Formula & Space group & Theory & Result & expt. \\
\hline
NbS4 & Ibam & HSEsol & calculated minimum direct energy gap 1.72 eV; density ρ 3.01 g/cm^3; energy relative to competing phases -15 meV per atom & NbS4 (amorphous): density 3.38 g/cm³ (mechanochemically prepared powder, gas pycnometry) \\
Cu2WO4 & Fmm2 & r2SCAN & calculated minimum direct energy gap 0.44 eV & Cu2WO4 (P1): band gap 1.97 eV (powder, diffuse reflectance) \\
CaSbF7 & Imma & HSE06 & calculated minimum direct energy gap 6.34 eV & - \\
KSrBi & P4/nmm & HSE06 & calculated minimum direct energy gap 1.27 eV & - \\
Hg2O & P21/c & HSE06 & calculated minimum direct energy gap 0.95 eV & - \\
ZnCa2N2 & I4/mmm & r²SCANh & calculated minimum direct energy gap 1.97 eV; density ρ 3.62 g/cm^3; energy relative to competing phases -108 meV per atom & smallest direct gap 1.9 eV (crystalline ZnCa2N2, powder) \\
Rh2O3(II)-type Fe2O3 & - & HSE06 & calculated minimum direct energy gap 3.17 eV; density ρ 5.43 g/cm^3; energy relative to competing phases 66 meV per atom & Fe2O3 (corundum, R-3c): smallest direct gap 2.58 eV (photoelectrochemical spectral response); Fe2O3 (hexagonal, R-3c): density 5.24 g/cm³ \\
TiCrO3 & Cmmm & r²SCAN+U & calculated minimum direct energy gap 0.81 eV & - \\
PbSO4 & I-42m & r²SCANh & calculated minimum direct energy gap 5.65 eV; calculated SOC-corrected band gap 4.94 eV; density ρ 5.71 g/cm^3; energy relative to competing phases 11 meV per atom & PbSO4 (anglesite, Pnma): density 6.2 g/cm³ (given as specific gravity) \\
NaSrSb & Pnma & HSE06 & calculated minimum direct energy gap 1.75 eV & - \\
Na3AgO & Pm-3m & HSE06 & calculated minimum direct energy gap 1.17 eV & - \\
HgPSe3 & C2/c & PBE & calculated minimum direct energy gap 1.26 eV & - \\